compound & symmetry & system & expt. & functional & result \\
\hline
Al$_3$NiW & I4mm & - & - & PBE & calculated density 7.544 g/cm³; nearest-neighbor distance averaged over all atoms 2.602 Å; a 3.140 Å; unit-cell parameter c 14.44 Å; Ni-site bond length averaged over the 14 nearest neighbours 2.794 Å \\
Pb4S2TeSe & Pm & - & - & rVV10 & calculated density 7.424 g/cm³; nearest-neighbor distance averaged over all atoms 2.969 Å; a 4.440 Å; cell length b 4.405 Å; unit-cell parameter c 12.57 Å; cell angle beta (conventional cell) 90.59 ° \\
RuSi & P6$_3$/mmc & at 4.5 GPa & RuSi (FeSi type, P213) at ambient pressure: density = 8.25 g/cm³ & PBE & calculated density 7.639 g/cm³; nearest-neighbor distance averaged over all atoms 2.418 Å; shortest distance between ruthenium and a neighbouring atom 2.418 Å \\
Al$_4$C$_4$Hf & P$\bar{3}$m1 & - & - & PBE & calculated density 5.192 g/cm³; nearest-neighbor distance averaged over all atoms 2.048 Å; a 3.345 Å; unit-cell parameter c 22.07 Å; Hf-site bond length averaged over the 6 nearest neighbours 2.360 Å \\
CsCl-type MnPd & - & -2% uniaxial strain along [001] & - & PBEsol & calculated density 9.389 g/cm³; nearest-neighbor distance averaged over all atoms 2.647 Å; minimum first-shell coordination distance d$_{min}$ of Pd 2.647 Å; longest Pd bond length in the first coordination shell 2.647 Å; strain averaged over the two transverse directions 1.307 % \\
ReSeTe & P63mc & - & - & PBE+D3(BJ) & calculated density 10.27 g/cm³; nearest-neighbor distance averaged over all atoms 2.583 Å; a 3.321 Å; unit-cell parameter c 13.29 Å; Re-site bond length averaged over the 6 nearest neighbours 2.625 Å \\
MoN$_3$W$_2$ & Immm & - & - & PBE & calculated density 13.62 g/cm³; nearest-neighbor distance averaged over all atoms 2.140 Å; a 3.425 Å; cell length b 4.278 Å; unit-cell parameter c 8.411 Å; W-site bond length averaged over the 6 nearest neighbours 2.182 Å \\
rhombohedral Sb$_2$Se$_3$ & - & - & Sb2Se3 (R-3m): a = 4.02 Å (film, 15 nm, RHEED); Sb2Se3 (orthorhombic, Pnma): density = 5.81 g/cm³ (298 K) & PBE+D3(BJ) & calculated density 6.074 g/cm³; nearest-neighbor distance averaged over all atoms 2.836 Å; a 4.026 Å; unit-cell parameter c 28.08 Å; mean distance between the Se site and its first-shell neighbors 2.889 Å \\
AlGaHf$_4$ & P4/mcc & - & - & PBE & calculated density 11.08 g/cm³; nearest-neighbor distance averaged over all atoms 2.802 Å; a 6.774 Å; unit-cell parameter c 5.295 Å \\
O$_6$Pb$_2$SnTi & P4mm & - & - & LDA & calculated density 8.864 g/cm³; nearest-neighbor distance averaged over all atoms 2.068 Å; a 3.964 Å; unit-cell parameter c 8.070 Å; Sn-site bond length averaged over the 5 nearest neighbours 2.007 Å \\
LuO$_6$Pb$_2$Ta & R3 & - & - & PBE & calculated density 9.151 g/cm³; nearest-neighbor distance averaged over all atoms 2.119 Å; a 5.982 Å; unit-cell parameter c 15.22 Å; Lu-site bond length averaged over the 6 nearest neighbours 2.264 Å \\
ZnTe & F-43m & +0.5% biaxial strain in the (110) plane & unstrained ZnTe (zincblende, F-43m): density = 5.7 g/cm³ & PBEsol & calculated density 5.706 g/cm³; nearest-neighbor distance averaged over all atoms 2.630 Å; minimum first-shell coordination distance d$_{min}$ of Zn 2.630 Å; longest Zn bond length in the first coordination shell 2.635 Å; relative change in the (110) interplanar spacing -0.356 % \\